{"compound": "Au1 Ni1 Ti2", "space_group": "P4mm, tetragonal", "method": "HSEsol", "remark": "without LO-TO splitting", "highest zone-center phonon frequency [cm⁻¹]": 323}
{"compound": "ordered Ga₀.₅Al₀.₅N", "space_group": "R3̄m, rhombohedral", "system": "P = 6 GPa", "method": "DFT (PBEsol)", "remark": "without LO-TO splitting", "highest zone-center phonon frequency [cm⁻¹]": 705}
{"compound": "ordered Sn₀.₅Ge₀.₅", "space_group": "Imm2, orthorhombic", "system": "[010], [100] shear strain component = +2.25%", "method": "DFT (PBEsol)", "remark": "without LO-TO splitting", "highest zone-center phonon frequency [cm⁻¹]": 246}
{"compound": "Al1 Cu4 Sn1", "space_group": "F4̄3m, cubic", "method": "DFT (PBEsol)", "remark": "without LO-TO splitting", "highest zone-center phonon frequency [cm⁻¹]": 332}
{"compound": "pyrochlore Sc2Si2O7", "space_group": "Fd-3m", "system": "at 2 GPa", "method": "hybrid DFT (HSE06)", "remark": "without LO-TO splitting", "highest zone-center phonon frequency [cm⁻¹]": 897}
{"compound": "InGa3AsSb3", "space_group": "Cm", "method": "DFT (r2SCAN)", "remark": "without LO-TO splitting", "highest zone-center phonon frequency [cm⁻¹]": 176}
{"compound": "Cd1 Cs2 F6 Na1", "space_group": "Fm3̄m, cubic", "method": "DFT (PBEsol)", "remark": "without LO-TO splitting", "highest zone-center phonon frequency [cm⁻¹]": 393}
{"compound": "AgGaTe₂ (silver gallium ditelluride)", "space_group": "I4̄2d, tetragonal", "system": "[100], [001] shear strain component = +3.6%", "method": "hybrid DFT (HSE06)", "remark": "without LO-TO splitting", "highest zone-center phonon frequency [cm⁻¹]": 205}
{"compound": "Al1 B1 Hf1 Ti2", "space_group": "P4/mmm, tetragonal", "system": "using the HfTi₂InB cell parameters", "method": "DFT (PBEsol)", "remark": "without LO-TO splitting", "highest zone-center phonon frequency [cm⁻¹]": 684}
{"compound": "Hf1 Rh2 Zn1", "space_group": "I4/mmm, tetragonal", "system": "using the TaRh₂Zn cell parameters", "method": "DFT (PBEsol)", "remark": "without LO-TO splitting", "highest zone-center phonon frequency [cm⁻¹]": 210}
{"compound": "N2 O1 Sn1 Ti4", "space_group": "P6̄m2, hexagonal", "method": "DFT (PBEsol)", "remark": "without LO-TO splitting", "highest zone-center phonon frequency [cm⁻¹]": 642}
{"compound": "LaPO₄ (lanthanum(III) phosphate)", "space_group": "I4₁/a, tetragonal", "method": "DFT (r2SCAN)", "remark": "without LO-TO splitting", "highest zone-center phonon frequency [cm⁻¹]": 1010, "experiment": "LaPO4 (P21/c): highest zone-centre phonon = 1092 cm⁻¹ (powder, 295 K, infrared absorption)"}
{"compound": "Cd5ZnS4Se2", "space_group": "Pmm2", "method": "DFT (PBEsol)", "remark": "without LO-TO splitting", "highest zone-center phonon frequency [cm⁻¹]": 294}
{"compound": "ordered Ag₂MgIn₀.₅Ga₀.₅", "space_group": "P4/mmm, tetragonal", "method": "DFT (PBEsol)", "remark": "without LO-TO splitting", "highest zone-center phonon frequency [cm⁻¹]": 244}
{"compound": "NaRuF6", "space_group": "R-3", "system": "-0.5% biaxial strain in the (0001) plane", "method": "DFT (r2SCAN)", "remark": "without LO-TO splitting", "highest zone-center phonon frequency [cm⁻¹]": 660}
{"compound": "Be1 Ge1 Hg1 Te4", "space_group": "I4̄, tetragonal", "method": "DFT (r2SCAN)", "remark": "without LO-TO splitting", "highest zone-center phonon frequency [cm⁻¹]": 437}
{"compound": "Cd1 S3 Se3 Zn5", "space_group": "P3m1, trigonal", "method": "Stillinger-Weber (force field)", "remark": "without LO-TO splitting", "highest zone-center phonon frequency [cm⁻¹]": 439}
{"compound": "CaGa2Sb2O7", "space_group": "R32", "method": "DFT (r2SCAN)", "remark": "without LO-TO splitting", "highest zone-center phonon frequency [cm⁻¹]": 874}
{"compound": "Ti2ZnGe3", "space_group": "Amm2", "method": "PET-OMAD-S (machine-learned potential)", "remark": "without LO-TO splitting", "highest zone-center phonon frequency [cm⁻¹]": 307}
{"compound": "CuZnBi", "space_group": "F-43m", "system": "on the lattice of CuSnBi", "method": "optB88-vdW", "remark": "without LO-TO splitting", "highest zone-center phonon frequency [cm⁻¹]": 84}
{"compound": "C1 Ga1 V2", "space_group": "R3m, rhombohedral", "method": "DFT (PBEsol)", "remark": "without LO-TO splitting", "highest zone-center phonon frequency [cm⁻¹]": 723}
{"compound": "Ta2 Ti1 W3", "space_group": "Amm2, orthorhombic", "method": "EAM (force field)", "remark": "without LO-TO splitting", "highest zone-center phonon frequency [cm⁻¹]": 275}
{"compound": "Re1 S3 Ta1 Te1", "space_group": "P3m1, trigonal", "method": "HSE06+D3(BJ)", "remark": "without LO-TO splitting", "highest zone-center phonon frequency [cm⁻¹]": 414}
{"compound": "ordered Hg₀.₅Zn₀.₅Se₀.₇₅Te₀.₂₅", "space_group": "Cm, monoclinic", "system": "-1.2% (001) biaxial strain", "method": "DFT (r2SCAN)", "remark": "without LO-TO splitting", "highest zone-center phonon frequency [cm⁻¹]": 215}
{"compound": "Ce1 H1 I1 O1", "space_group": "R3̄m, rhombohedral", "method": "rVV10", "remark": "without LO-TO splitting", "highest zone-center phonon frequency [cm⁻¹]": 1073}
{"compound": "Fe2 I1 K1 O6", "space_group": "R3, rhombohedral", "method": "DFT (PBEsol)", "remark": "without LO-TO splitting", "highest zone-center phonon frequency [cm⁻¹]": 669}
{"compound": "Cu2In", "space_group": "C2/c", "method": "DFT (PBEsol)", "remark": "without LO-TO splitting", "highest zone-center phonon frequency [cm⁻¹]": 210}
{"compound": "Nb1 Sb2 Si2 Zr1", "space_group": "P4mm, tetragonal", "method": "DFT (PBEsol)", "remark": "without LO-TO splitting", "highest zone-center phonon frequency [cm⁻¹]": 338}
{"compound": "B1 Zr2", "space_group": "R3m, rhombohedral", "method": "DFT (r2SCAN)", "remark": "without LO-TO splitting", "highest zone-center phonon frequency [cm⁻¹]": 733}
{"compound": "wurtzite-derived Mg₂PN₃", "method": "DFT (r2SCAN)", "remark": "without LO-TO splitting", "highest zone-center phonon frequency [cm⁻¹]": 1003}
{"compound": "W2GaP", "space_group": "P4mm", "system": "on the lattice of W2SiP", "method": "DFT (PBEsol)", "remark": "without LO-TO splitting", "highest zone-center phonon frequency [cm⁻¹]": 322}
{"compound": "Ag4Zn2Al", "space_group": "I4/mmm", "method": "MACE-MPA-0 (machine-learned potential)", "remark": "doubtful: it relaxed to a cell whose proportions differ from the given one's by over 8%; without LO-TO splitting", "highest zone-center phonon frequency [cm⁻¹]": 233}